{"compound": "Y₂TeS", "space_group": "R3̄m", "method": "r²SCAN", "atomic volume [Å^3/atom]": 25}
{"compound": "BaTe", "space_group": "Pm3̄m", "system": "at p = 3 GPa", "method": "r2SCANh", "atomic volume [Å^3/atom]": 35, "experimental value": "BaTe (Fm-3m) at ambient pressure: volume 42.62 Å³/atom (diffraction)"}